First-principles data

Calculations on the Mn2Ge (10-10) surface (space group P63/mmc, hexagonal) (slab thickness = 3.6 Å) with HSE06 yield a calculated Eg of 0.0 eV.
Calculations on Sr2Ir3Rh (space group R-3m, rhombohedral) with PBEsol yield a calculated Eg of 0.0 eV.
With HSE06, we obtain for Cu3Sc2AlSiSe8 (space group P-4) a calculated Eg of 2.3 eV.
Calculations on TiCo4Cu (space group F-43m) with PBEsol+DMFT yield a calculated Eg of 0.0 eV.
Calculations on the EuIr2Si2 (100) surface (space group I4/mmm, tetragonal) (slab thickness = 4.1 Å) with PBEsol yield a calculated Eg of 0.0 eV. In the lab, bulk EuIr2Si2 (I4/mmm) shows a band gap of 0 eV (a metal, no gap).
With HSE06, we obtain for the Ca3YHf2As6 (010) surface (space group C2/m, monoclinic) (slab thickness = 17.8 Å) a calculated Eg of 0.0 eV.
Calculations on ZnCP2 (space group I-42d, tetragonal) with r2SCAN yield a calculated Eg of 1.0 eV.
With HSE06, we obtain for the Fr2NiCl6 (110) surface (space group Fm-3m, cubic) (slab thickness = 3.6 Å) a calculated Eg of 2.3 eV.